DFT-r2SCAN predicts that Ba4 Si21 Zn2 [#40] has a mean atomic volume of 20.8 A^3/atom. r²SCAN+rVV10 gives As1 Cl6 Hg1 Rb1 [#149] a mean atomic volume of 30.7 A^3/atom. DFT-r2SCAN predicts that La3 Pd2 Sn3 [#63] has a mean atomic volume of 26.6 A^3/atom. DFT-r2SCAN predicts that Ag1 Pd1 Zn2 [#10] has a mean atomic volume of 14.7 A^3/atom. DFT-r2SCAN predicts that Cu1 Ga1 Sr1 [#189] has a mean atomic volume of 21.9 A^3/atom. Experiment gives TaCo2 (Fd-3m) a volume of 12.59 Å³/atom (diffraction). DFT-r2SCAN gives C36 TaCo2 [#194] a mean atomic volume of 12.9 A^3/atom. DFT-r2SCAN gives Y2AgIn3 [Pmm2] a mean atomic volume of 24.4 A^3/atom. r²SCAN+rVV10 gives Cs2 S4 Sr1 Zn2 [#12] a mean atomic volume of 27.4 A^3/atom.